Calculated properties

## KCu5S4 (space group P-4m2)
GGA-PBEsol results
ρ_calc: 4.82 g/cm3
electronic density of states at the Fermi level N(EF): 0.56 per eV per atom

## FeCoAl2 (space group I4/mmm)
r²SCAN results
total magnetic moment per atom: 0.0 μ_B/atom

## CaSc2HfO6 (space group P2_1)
r²SCAN results
ρ_calc: 5.64 g/cm3
atomization energy per atom: 7.03 eV/atom

## GdZnBr4Cl (space group P4/n)
r²SCAN results
theoretical bandgap: 3.0 eV

## Fe2O3 (space group Cc)
r2SCAN+U results
spin polarisation of the current along its most favourable direction: 0.0 %
maximum altermagnetic spin splitting: 0.00 eV
mean altermagnetic spin-splitting energy ⟨ΔE⟩: 0.000 eV
energy gain of the most stable altermagnetic configuration over the lowest non-altermagnetic one: -11.7 meV per magnetic atom

## BiHfTaS6 (space group R3)
r2SCAN+rVV10 results
theoretical ΔE (lowest direct gap − fundamental gap, free-standing 1L): 0.12 eV
depth of the highest occupied state below the vacuum level in an isolated layer: 6.60 eV
vacuum-level shift from one side of a freestanding layer to the other: 0.00 eV
theoretical Eg(monolayer) − Eg(bulk): 0.33 eV
net sheet magnetisation of a free-standing layer: 0 μB per nm²

## alpha-manganese sulphate
r²SCAN results
maximum on-site magnetic moment: 4.20 μB
Js: 0.00 T
energetic preference for ferromagnetism over the lowest-lying alternative ordering: -9 meV per magnetic atom
lab value: ordered moment 4.8 μB (for Mn, 4.2 K, neutron powder diffraction)

## Na2LiNbF6 (space group P2_1/c)
r²SCAN results
formation energy: -3.0 eV/atom

## Li2Er2Cr4O15 (space group P1)
r2SCAN+U results
remark: 4f moments left out; the magnetic order is undecided
total magnetic moment per atom: 0.1 μ_B/atom

## K2AuOI (space group Imma)
GGA-PBE results
ρ_calc: 4.98 g/cm3
energy relative to competing phases: 148 meV per atom
atomization energy per atom: 2.82 eV/atom

## GdZn (space group Pm-3m)
GGA-PBE results
ρ_calc: 7.88 g/cm3
atomization energy per atom: 2.75 eV/atom
electronic density of states at the Fermi level N(EF): 1.05 per eV per atom
lab value: density 7.923 g/cm³ (CsCl type, powder, 302 K, X-ray diffraction)

## LiErSe2 (space group R-3m)
HSE results
remark: 4f levels left out
theoretical bandgap: 2.3 eV

## BiAuS2 (space group C2/m)
rev-vdW-DF2 results
total magnetic moment per atom: 0.0 μ_B/atom

## BaAuSb (space group P6_3/mmc)
r²SCAN results
theoretical bandgap: 0.0 eV

## LuCo3 (space group R-3m), double counting: fixed, kelvin: 600
PBEsol+DMFT at 600 K with a fixed double counting, paramagnetic results
DMFT gap in the paramagnetic phase: 0.0 eV
DMFT mass renormalization: 1.9
DMFT-calculated electronic heat capacity coefficient per f.u.: 39.3 mJ/(mol K²)
maximum persistent local magnetic moment along one axis in the paramagnetic state (DMFT): 0.7 μB
largest single-axis instantaneous local moment from dynamical mean-field theory: 1.56 μB

## TeSeO6 (space group R-3)
HSE results
theoretical Eg (direct): 2.65 eV

## Na2InSb (space group Fm-3m)
HSE results
theoretical Eg (direct): 0.19 eV

## Sc4CSb2 (space group I4/mmm)
r²SCAN results
formation energy: -1.0 eV/atom

## La5Sm3Mg2Cu2 (space group F-43m)
the Hubbard-I limit (on PBEsol, with multiplets scaled to measurement) results
energy of the unoccupied 4f level above the Fermi level: 0.45 eV
valency of the lanthanide ion within Hubbard-I: 3

## GdPt8Sn (space group Amm2)
r²SCAN results
shear modulus G: 59 GPa
Young modulus: 163 GPa

## ThZr2O6 (space group C2/c)
HSE results
theoretical Eg (direct): 6.03 eV

## K2NiPt2Se4 (space group Fmmm)
r2SCAN+rVV10 results
mean atomic volume: 25 Å3/atom

## KAuTe4 (space group P2/c)
r2SCAN+rVV10 results
ρ_calc: 5.86 g/cm3
energy relative to competing phases: 50 meV per atom
atomization energy per atom: 2.80 eV/atom

## Ba2Pt10Ag2Hg5 (space group C2)
r²SCAN results
bulk modulus K: 131 GPa